W<sub>2</sub>S<sub>3</sub>Se in Cm, pressure: 4 GPa; GLLB-SC; calculated band gap: 1.04 eV
Cr2Br5 in C2/c; HSE03; calculated band gap: 1.02 eV
SnGeSiN<sub>4</sub> in Pm, +3% biaxial strain parallel to (100); DFT (PBE); calculated band gap: 1.20 eV
willemite-II silicon nitride, pressure: 15 GPa; HSE06@PBE; calculated band gap: 5.65 eV; vs experiment: Si3N4 (amorphous) at ambient pressure: band gap 5.0 eV (approximate value)
ScInGa<sub>2</sub>O<sub>6</sub> in R3, +2.4% biaxial strain parallel to (0001); hybrid DFT (HSE06); calculated band gap: 4.11 eV
HfZrO<sub>4</sub> (HZO) in P-4m2, +1.6% [110] uniaxial strain; HSE06@PBE; calculated band gap: 6.13 eV
WMoS<sub>3</sub>Se in P3m1, ε<sub>biax</sub> = +1.6% in the (0001) plane, all other strains zero; PBEsol0; calculated band gap: 1.50 eV
YInN2 in R-3m; WC; calculated band gap: 1.65 eV
Ge<sub>2</sub>BiSb<sub>3</sub>Se<sub>8</sub> in Cm; HSE06@PBE (remark: doubtful: the step to a band edge, which was taken from another method's bands, may not hold here); calculated band gap: 0.24 eV
BaPbZrHfO<sub>6</sub> in Pmmm; hybrid DFT (HSE06); calculated band gap: 4.76 eV
InSbSe2Te in R3m; GLLB-SC; calculated band gap: 0.35 eV
Ge2Si3 in R3m; B3LYP; calculated band gap: 1.63 eV
AgZn<sub>2</sub>InSe<sub>4</sub> in Cm; DFT-LDA; calculated band gap: 0.00 eV
AgCuAl<sub>3</sub> in Cm, +1.6% [100] uniaxial strain; RPBE+D3; calculated band gap: 0.00 eV
WSeO6 in P6/mmm; TPSS; calculated band gap: 0.00 eV
ScGaP2O8 in P-4, +1% biaxial strain in the (001) plane; HSEsol; calculated band gap: 6.80 eV
ZnWO<sub>4</sub> (zinc tungstate), sheet; hybrid DFT (HSE06); calculated band gap: 5.06 eV
Sn<sub>2</sub>HfTiO<sub>6</sub> in Amm2; DFT (PBEsol); calculated band gap: 1.92 eV
AgBiO<sub>2</sub> in C2/m; DFT (PBE); calculated band gap: 1.11 eV
ZrOS (zirconium oxysulfide) in F-43m; DFT (PBEsol); calculated band gap: 1.09 eV
MoRu<sub>2</sub>Al in Fm-3m; BLYP; calculated band gap: 0.00 eV
GaAl<sub>2</sub>Sb<sub>3</sub> in P3m1; GW (G0W0@LDA); calculated band gap: 0.99 eV
ScZnInO<sub>4</sub> in R3m, +1% biaxial strain parallel to (0001); DFT-LDA; calculated band gap: 1.55 eV
Ta<sub>2</sub>O<sub>5</sub> (tantala) in C2/m, -1.5% biaxial strain parallel to (001); HSE06@PBE; calculated band gap: 3.88 eV; vs experiment: unstrained Ta2O5 (Amm2): band gap 4.0 eV (powder, diffuse reflectance)
MoReS<sub>2</sub>Se<sub>2</sub> in R3m; DFT-LDA; calculated band gap: 0.00 eV
W<sub>4</sub>S<sub>3</sub>Se<sub>4</sub>Te in P3m1, pressure: 1.5 GPa; DFT-LDA; calculated band gap: 0.50 eV
ZrC (zirconium carbide) in R3m; optB88-vdW; calculated band gap: 0.00 eV
Sc<sub>3</sub>In<sub>3</sub>AlN<sub>7</sub> in Cm; DFT (PBEsol); calculated band gap: 1.28 eV
SiO2 in P6222, -2% biaxial strain in the (10-10) plane; PBE+D3(BJ); calculated band gap: 5.73 eV; vs experiment: unstrained SiO2 (phase not stated): band gap 9.0 eV (300 K)
MoVTe4 in P-6m2; r2SCAN+rVV10 (remark: doubtful: so small a gap may close between the k-points); calculated band gap: 0.07 eV
CdZnS<sub>2</sub> in P-4m2, in the CdZnSe<sub>2</sub> lattice; PBE0; calculated band gap: 2.85 eV
AlBN<sub>2</sub> in P3m1, ε<sub>biax</sub> = -3.6% in the (0001) plane, all other strains zero; hybrid DFT (HSE06); calculated band gap: 5.08 eV